tetragonal W3Pd2 [No. 139], (110)-plane biaxial strain: +3%, cell clamped out of plane by DFT (PBEsol) -> calculated band gap 0.00 eV
MgSnP2O8 [C2/m], +0.5% biaxial strain in the (010) plane by MS-B86bl -> calculated band gap 3.52 eV
tetragonal CuGeBi2 [No. 122] by DFT-LDA -> calculated band gap 0.00 eV
orthorhombic Hf3NbCN3 [No. 38], -1% isotropic strain within the (001) plane by HSE06 hybrid DFT -> calculated band gap 0.00 eV
trigonal ordered Ti0.25Zr0.75SSe [No. 156] by rev-vdW-DF2 (remark: doubtful: the gap is so narrow that the bands may be crossed or inverted) -> calculated band gap 0.08 eV
tetragonal Rb2GeClBr5 [No. 107] by HSE06 hybrid DFT -> calculated band gap 2.13 eV
orthorhombic ordered Ba0.25Ca0.75S [No. 65] by mBJ -> calculated band gap 3.26 eV
VAu4 [C2/m], +3% biaxial strain in the (100) plane, other dimensions held by DFT-LDA -> calculated band gap 0.00 eV
tetragonal FeSi5 [No. 140], -2% isotropic strain within the (001) plane by HSE06 hybrid DFT -> calculated band gap 0.00 eV
monoclinic C8H18N2Se4 [No. 12] by r²SCAN+rVV10 -> calculated band gap 1.55 eV
Pb6CdSnSe8 [P2/m] by HSEsol -> calculated band gap 0.42 eV
rhombohedral SiCl3 [No. 148], pressure: 0.5 GPa by HSE06+D3 -> calculated band gap 6.33 eV
rhombohedral Al7Sb5As2 [No. 160] by HSE06 hybrid DFT -> calculated band gap 1.15 eV
Ag2SnSe3 [Cmc21], -1.5% biaxial strain in the (001) plane by DFT (PBEsol) -> calculated band gap 0.00 eV [observed: unstrained Ag2SnSe3 (phase not stated): band gap = 0.84 eV (77 K, photoelectric gap, photoconductivity)]
cubic TiIr2Ge [No. 225], cell parameters taken from FeIr2Ge by AM05 -> calculated band gap 0.00 eV
CsRbCd2SbAs [Imm2] by HSE06 hybrid DFT -> calculated band gap 0.48 eV
cubic Rb2LiAsF6 [No. 225], uniaxially strained by -1.2% along [001] by HSE06 hybrid DFT -> calculated band gap 5.97 eV
trigonal ordered CuGa0.5Al0.5O2 [No. 164], +1.6% isotropic strain within the (0001) plane by r2SCAN meta-GGA -> calculated band gap 1.64 eV [observed: unstrained CuGa0.5Al0.5O2 (alloy, R-3m): band gap = 2.84 eV (optical absorption)]
orthorhombic Pt3BiSb2 [No. 63] by HSE06 hybrid DFT -> calculated band gap 0.00 eV
rhombohedral ordered Ba0.5Sr0.5TiO3 [No. 160] by BEEF-vdW -> calculated band gap 2.45 eV [observed: Ba0.5Sr0.5TiO3 (alloy, Pm-3m): optical gap = 3.2 eV (film, spin-coated at 8000 rpm on Si(100), annealed 850 C, reflectance Tauc plot)]
A-site-ordered perovskite SrCu3Sn4O12 by B3PW91 -> calculated band gap 3.25 eV
cubic Ca3CoO [No. 221], uud spin arrangement by DFT (PBEsol) -> calculated band gap 0.00 eV
tetragonal ordered TiFeCoAl0.5Ga0.5 [No. 115], cell parameters taken from Ti2Fe2Ir2AlGa by HSE06 hybrid DFT -> calculated band gap 1.20 eV
trigonal W2Mo2CrN5 [No. 156], +1.5% strain along [0001], no Poisson relaxation by GAM -> calculated band gap 0.00 eV